DFT results

## HgZnSeTe (P3m1), neutral missing Zn atom (v_Zn) (next to 3 Se and 1 Te), 32-atom cell
HSE results
theoretical widest gap near the Fermi level: 0.723 eV
theoretical gap between filled and empty levels: 0.000 eV

## Fr2HCl (R-3m), neutral missing Fr atom (v_Fr), 28-atom cell
RS-DDH results
remark: doubtful: the k-mesh, or the interpolation on it, may be too coarse
theoretical widest gap near the Fermi level: 3.131 eV
theoretical gap between filled and empty levels: 1.442 eV

## Hf2ZrNi4Sb4 (I-42m)
HSE results
theoretical widest gap near the Fermi level: 0.872 eV
theoretical gap between filled and empty levels: 0.872 eV

## stannite Cu2ZnGeS4 (I-42m), Si substituting for Cu, 1 in 10
r²SCAN results
theoretical widest gap near the Fermi level: 0.518 eV
theoretical gap between filled and empty levels: 0.000 eV
experiment: undoped Cu2ZnGeS4 (stannite, I-42m): band gap = 2.25 eV (300 K, direct)

## SrLaAgSTe2 (Cmcm), Bi substituting for Te, 1 in 12
mBEEF results
remark: doubtful
theoretical widest gap near the Fermi level: 0.792 eV

## tetragonal barium peroxide, Gd-on-Ba substitution (Gd_Ba), 1 in 8
DSH results
remark: doubtful
theoretical widest gap near the Fermi level: 5.085 eV

## Ga2Se2Te (I41md), Ti substituting for Ga, 1 in 16
GGA-PBEsol results
theoretical widest gap near the Fermi level: 1.059 eV
theoretical gap between filled and empty levels: 0.040 eV

## Sb2Se2Te (R3m)
DD-RSH-CAM results
theoretical widest gap near the Fermi level: 0.604 eV
theoretical gap between filled and empty levels: 0.604 eV

## AlB4P3As2 (R3m)
r²SCAN+D3(BJ)-ATM results
theoretical widest gap near the Fermi level: 0.440 eV
theoretical gap between filled and empty levels: 0.440 eV

## MgY2O4 (Imma), Sr-on-Y substitution (Sr_Y) (6-fold site), 1 in 8
HSE12 results
theoretical widest gap near the Fermi level: 3.943 eV
theoretical gap between filled and empty levels: 0.853 eV
net spin moment of the cell: 1 μB
largest spin moment on one atom: 0.465 μB

## TaTe2H (R3m), neutral H vacancy, 28-atom cell
HSE06+D3(BJ) results
theoretical widest gap near the Fermi level: 0.443 eV
theoretical gap between filled and empty levels: 0.311 eV
net spin moment of the cell: 0.999 μB
largest spin moment on one atom: 0.203 μB

## strontium disulfide (SrS2) (C2/c), P-on-S substitution (P_S), 1 in 16
HSE results
remark: doubtful
theoretical widest gap near the Fermi level: 1.057 eV
experiment: SrS2 (C2/c): band gap = 2.47 eV (nanostructure, diffuse reflectance)

## MgZnO2 (Pmc21), P substituting for O (next to 3 Mg and 1 Zn), 1 in 16
DD-RSH-CAM results
theoretical widest gap near the Fermi level: 2.529 eV
theoretical gap between filled and empty levels: 2.529 eV
net spin moment of the cell: 1 μB
largest spin moment on one atom: 0.359 μB
experiment: MgZnO2 (alloy, P63mc): band gap = 4.5 eV (film)

## NaGaBr4 (Pnma), neutral Na vacancy, 24-atom cell
HSE results
remark: doubtful: the run may have ended in a false, metastable or unconverged electronic or spin state
theoretical widest gap near the Fermi level: 4.561 eV
theoretical gap between filled and empty levels: 0.000 eV
largest spin moment on one atom: 0.168 μB

## Ba3YSb3 (C2/c), Ca-on-Ba substitution (Ca_Ba) (4-fold site), 1 in 12
HSE results
theoretical widest gap near the Fermi level: 0.780 eV
theoretical gap between filled and empty levels: 0.780 eV

## In5GaP3As3 (Pmm2)
HSE results
theoretical widest gap near the Fermi level: 0.872 eV
theoretical gap between filled and empty levels: 0.872 eV

## Sr3Bi2 (P-3m1), Sn substituting for Bi, 1 in 12
r²SCAN0 results
remark: doubtful
theoretical widest gap near the Fermi level: 0.946 eV
theoretical gap between filled and empty levels: 0.946 eV

## Ca4IrO6 (R-3c), In-on-Ir substitution (In_Ir), 1 in 4
HSE results
theoretical widest gap near the Fermi level: 2.016 eV
theoretical gap between filled and empty levels: 0.305 eV
net spin moment of the cell: 4 μB
largest spin moment on one atom: 1.136 μB

## Ga3AlAsSb3 (Pmm2)
HSE results
theoretical widest gap near the Fermi level: 0.832 eV
theoretical gap between filled and empty levels: 0.832 eV

## InBiTe (Pnma), Sb-on-Te substitution (Sb_Te), 12.5% Sb
HSE results
remark: doubtful
theoretical widest gap near the Fermi level: 0.662 eV
net spin moment of the cell: 0.000 μB
largest spin moment on one atom: 0.000 μB

## CsRb2MgBr5 (Immm)
HSE results
theoretical widest gap near the Fermi level: 4.979 eV
theoretical gap between filled and empty levels: 4.979 eV

## ScSbO4 (C2/c), N-on-O substitution (N_O) (next to 2 Sb and 1 Sc), 1 in 16
r²SCAN-L results
remark: doubtful
theoretical widest gap near the Fermi level: 1.417 eV

## YSiTe3, 2D sheet
HSE results
theoretical widest gap near the Fermi level: 1.735 eV
theoretical gap between filled and empty levels: 1.735 eV

## perovskite KVF3 (Pm-3m), Sr substituting for K, 1 in 8
DD-RSH-CAM results
remark: not the ground state; doubtful: the moment doesn't fit the electron count, so bands are partly filled on this k-mesh
theoretical widest gap near the Fermi level: 5.032 eV
theoretical gap between filled and empty levels: 0.000 eV
net spin moment of the cell: 24.75 μB
largest spin moment on one atom: 2.502 μB